Computed values

Compound  Space group  Case  Theory  Remark  Result  experimental value
Li₂O  No. 136  under biaxial strain of -2.4% in the (110) plane  PET-OMat-S (machine-learned potential)  -  volume 9.2 Å^3/atom  unstrained Li2O (Fm-3m): volume 8.18 Å³/atom (diffraction)
Ir4Cu3  R3  at 20 GPa  r²SCAN  -  lattice parameter along the a axis 6.863 Å; c lattice constant 6.394 Å; ρ 18.33 g/cm^3; nearest-neighbor distance averaged over all atoms 2.565 Å; d_min(Ir–first shell) 2.578 Å; longest Ir–neighbour distance in the first coordination sphere 2.625 Å  -
Mn₂CoGe  No. 216  under biaxial strain of -3% in the (001) plane  rSCAN  doubtful: the run may have ended in a false, metastable or unconverged electronic or spin state  density of states N(E) averaged over approximately E_F ± 0.2 eV 0.516 states/eV per atom; mean Fermi velocity ⟨v_F⟩ 4.034 10⁵ m/s; near-E_F spin polarization -26.44 %; largest local magnetic moment (spin contribution) 3.726 Bohr magnetons  -
TiPtZnIn  No. 216  in the unit cell of TiNiZnIn  HSE06  -  lowest Γ-point phonon frequency excluding acoustic modes (imaginary reported as negative) 127.4 cm^-1  -